DFT results

| Compound | Symmetry | Method | Result | experiment |
|---|---|---|---|---|
| CaMgSi | Pnma | r2SCAN meta-GGA | calculated energy band gap 0.2 eV | band gap 0.26 eV (photoemission) |
| ZnSnF6 | R-3, no. 148 | r2SCAN meta-GGA | volume 13 Å³/atom | volume 13.55 Å³/atom (diffraction) |